DFT results

AM05 predicts that rhombohedral B3 Ga4 P7 (space group R3m) has a calculated minimum vertical band gap of 1.065 eV.

HSE06+D3(BJ) predicts that monoclinic Mo5 S6 Se4 (space group Cm) has a calculated minimum vertical band gap of 2.028 eV and a hole conductivity effective mass (directional harmonic mean) of 0.749 m0.

HSE06 gives Ag2HfSe3 (space group Imm2) a calculated minimum vertical band gap of 2.353 eV.

r2SCAN+rVV10 predicts that 3R-molybdenum(IV) selenide (space group R3m) has a calculated minimum vertical band gap of 1.576 eV. Experiment gives MoSe2 (P63/mmc) a smallest direct gap of 1.55 eV (single crystal, 300 K, A exciton transition energy, exciton binding not added, piezoreflectance).

HSE06 gives tetragonal Al2 In1 N3 (space group I-4m2) ([110] axis strained uniaxially by -1.5%) a calculated minimum vertical band gap of 2.914 eV.

HSE06 gives hexagonal SiO<sub>2</sub> (silicon(IV) oxide) (space group P6<sub>3</sub>22) (under +3.38% shear between [11-20] and [1-100]) a calculated minimum vertical band gap of 7.335 eV, a strain energy of 1.849 meV/atom and a stress in shear of 1.269 GPa. Experiment gives unstrained SiO2 (P42/mnm) an optical gap of 8.75 eV (single crystal, 290 K, optical absorption threshold).

HSE06 predicts that monoclinic Ca3 Pb1 Sn2 Te6 (space group C2/m) (+1% biaxial (001) strain at constant perpendicular cell length) has a calculated minimum vertical band gap of 0.799 eV, a strain energy of 2.077 meV/atom and an average of the two in-plane principal stresses (tension taken as positive) of 0.989 GPa.

HISS gives monoclinic Cu2 K3 Rb1 Sb2 (space group Pm) a calculated minimum vertical band gap of 2.050 eV and a hole conductivity effective mass (directional harmonic mean) of 1.478 m0.

PBEsol gives rhombohedral Cd3 Mg2 S3 Se2 (space group R3m) (+1.5% (0001) biaxial strain) a calculated minimum vertical band gap of 0.956 eV.

evGW@r2SCAN gives monoclinic Mg3 N4 Sn1 Sr1 (space group Cm) (+0.75% (001) biaxial strain) a calculated minimum vertical band gap of 2.561 eV.

CAM-B3LYP predicts that monoclinic Br1 Cl1 H2 Na4 O2 (space group Pm) ([010] axis strained uniaxially by -1%) has a calculated minimum vertical band gap of 7.682 eV, a strain energy of 0.302 meV/atom and an axial stress under uniaxial loading (tensile positive) of -0.636 GPa.

DD-RSH-CAM predicts that tetragonal Ca1 S4 Sr3 (space group P4/mmm) (+3% biaxial (100) strain at constant perpendicular cell length) has a calculated minimum vertical band gap of 4.320 eV.

B1WC predicts that OsPSb (space group Pmn21) has a calculated minimum vertical band gap of 1.778 eV.

LDA gives InAlB2N4 (space group I-42m) a calculated minimum vertical band gap of 2.801 eV.

LDA predicts that MgZnCdSe3 (space group P1) has a calculated minimum vertical band gap of 1.223 eV.

TPSSh gives trigonal Al1 Ga2 P1 Sb2 (space group P3m1) a calculated minimum vertical band gap of 0.805 eV.

r2SCANh predicts that orthorhombic La1 Lu3 O6 (space group Pmn2<sub>1</sub>) (+2% (100) biaxial strain) has a calculated minimum vertical band gap of 3.798 eV.

LDA gives tetragonal RbTcO<sub>4</sub> (rubidium pertechnetate) (space group I4<sub>1</sub>/a) (constrained to the KTcO<sub>4</sub> lattice) a calculated minimum vertical band gap of 3.181 eV.

GW (G₀W₀@HSE06) gives rhombohedral Cd1 Mg1 S2 (space group R3m) ([0001] axis strained uniaxially by +1%) a calculated minimum vertical band gap of 3.511 eV.

HSE06 predicts that trigonal K3 Nb2 O8 Sc1 (space group P-3m1) (constrained to the K<sub>3</sub>LuNb<sub>2</sub>O<sub>8</sub> lattice) has a calculated minimum vertical band gap of 5.738 eV.

DSH predicts that tetragonal Cd4 S1 Se3 (space group P-4m2) has a calculated minimum vertical band gap of 2.072 eV.

r2SCAN predicts that ZnAl2SiP4 (space group I-42m) has a calculated minimum vertical band gap of 1.754 eV.

HISS predicts that normal spinel magnesium aluminium oxide (under uniaxial strain of +2% in the [110] direction, other dimensions fixed) has a calculated minimum vertical band gap of 8.073 eV.

HSE06 predicts that rhombohedral Al1 Ga1 In2 Sb4 (space group R3m) has a calculated minimum vertical band gap of 0.427 eV and a hole conductivity effective mass (directional harmonic mean) of 0.084 m0.